Calculated properties

SevenNet-l3i5 (machine-learned potential) run on HfTi₂SiO₈ in Pmmm, No. 47 finished: volume = 10.7 Å³/atom
PBEsol run on CsCl-type ruthenium aluminide finished: volume = 13.2 Å³/atom [experiment: volume 13.39 Å³/atom (diffraction)]
MACE-MPA-0 (machine-learned potential) run on mercury (Hg) in I4/mmm, No. 139 (remark: doubtful: it relaxed to a cell whose proportions differ from the given one's by over 8%) finished: volume = 29.8 Å³/atom [experiment: Hg (P21/c): volume 45.13 Å³/atom (diffraction)]
LDA run on LaAlH6 in R-3m, +1% biaxial strain in the (0001) plane finished: volume = 9.3 Å³/atom
PBE run on Ge₂Si₅C₅ in Cm, No. 8 finished: volume = 13.0 Å³/atom
PBE run on barium titanium sulfide (BaTiS₃) in Pm-3m, No. 221 finished: volume = 22.6 Å³/atom [experiment: BaTiS3 (P63/mmc): volume 22.92 Å³/atom (diffraction)]
LDA run on CaCu5-type LaNi5 in P6/mmm, at 16 GPa (remark: doubtful) finished: volume = 12.2 Å³/atom [experiment: LaNi5 (P6/mmm) at ambient pressure: volume 14.42 Å³/atom (diffraction)]
PET-MAD-S 1.6 (machine-learned potential) run on Zr₃Nb₂C₅ in I4/mmm, No. 139 finished: volume = 12.3 Å³/atom
MACE-MPA-0 (machine-learned potential) run on NbO in Pm-3m, -2% biaxial strain in the (001) plane finished: volume = 12.4 Å³/atom [experiment: unstrained NbO (Pm-3m): volume 12.44 Å³/atom (diffraction)]
PBE run on ScC₂ in P6/mmm, No. 191 finished: volume = 8.4 Å³/atom
PBEsol run on Cu2ZnSnO4 in P-3m1 finished: volume = 13.1 Å³/atom
PET-MAD-S 1.6 (machine-learned potential) run on lanthanum oxide (La₂O₃) in P-3m1, No. 164 finished: volume = 16.3 Å³/atom [experiment: La2O3 (Ia-3): volume 18.62 Å³/atom (diffraction)]
rigid-ion Morse (force field) run on baddeleyite (zirconia) finished: volume = 11.8 Å³/atom [experiment: volume 11.74 Å³/atom (diffraction)]
PBE run on MgSnO₂ in Imma, No. 74 finished: volume = 18.1 Å³/atom
SevenNet-l3i5 (machine-learned potential) run on BaPbTi₂O₆ in Cm, No. 8 finished: volume = 13.3 Å³/atom
PBE run on In₅AlN₆ in P3m1, No. 156, +1.5% isotropic strain within the (0001) plane finished: volume = 15.4 Å³/atom
PBEsol run on scandium fluoride (ScF₃) in P-3m1, No. 164, under an applied pressure of 12 GPa finished: volume = 10.9 Å³/atom [experiment: ScF3 (Pm-3m) at ambient pressure: volume 16.15 Å³/atom (300 K, diffraction)]
PBE run on ordered NaTa₀.₅Nb₀.₅O₃ in R3, No. 146 finished: volume = 12.3 Å³/atom
PET-OMat-S (machine-learned potential) run on Mn₂SnS₄ in Cmmm, No. 65 finished: volume = 20.2 Å³/atom
PBEsol run on ZrMoIr₂Si₂ in Pmc2₁, No. 26, under an applied pressure of 4 GPa finished: volume = 14.6 Å³/atom
r²SCAN+rVV10 run on L11 CoPt, spin-polarized, FM finished: volume = 13.2 Å³/atom [experiment: CoPt (P4/mmm): volume 13.34 Å³/atom (diffraction)]
PBEsol run on HfWCSi in R3m, No. 160, +1.6% isotropic strain within the (0001) plane finished: volume = 14.2 Å³/atom
PBE run on SbGaP₂ in P3m1, No. 156 finished: volume = 26.0 Å³/atom
PBEsol+D3 run on wurtzite-derived zinc silicon nitride, -0.5% isotropic strain within the (001) plane finished: volume = 10.1 Å³/atom
PBE+D3(BJ) run on Ga₂AlSb₃ in P3m1, No. 156 finished: volume = 28.9 Å³/atom
MACE-MPA-0 (machine-learned potential) run on ordered Mg₀.₅Zn₀.₅Se₀.₅Te₀.₅ in P3m1, No. 156 finished: volume = 28.6 Å³/atom
CHGNet 0.3.0+D3(BJ) (machine-learned potential) run on liberite (lithium beryllium silicate), +1.5% [010] uniaxial strain finished: volume = 8.8 Å³/atom [experiment: unstrained Li2BeSiO4 (Pc): volume 8.88 Å³/atom (diffraction)]
PBEsol run on NaTaS₃ in R3c, No. 161 finished: volume = 20.7 Å³/atom
PBEsol run on CrFePtAu in Pmm2 finished: volume = 14.2 Å³/atom
r2SCAN run on ordered Ba₀.₅Ca₀.₅Pd₂Bi₂ in I4/mmm, No. 139 finished: volume = 26.6 Å³/atom
PBEsol run on Föppl-structure lithium peroxide finished: volume = 8.0 Å³/atom [experiment: volume 8.37 Å³/atom (diffraction)]
SevenNet-l3i5 (machine-learned potential) run on Ruddlesden-Popper strontium orthotitanate in I4/mmm, No. 139 finished: volume = 14.0 Å³/atom [experiment: volume 13.58 Å³/atom (diffraction)]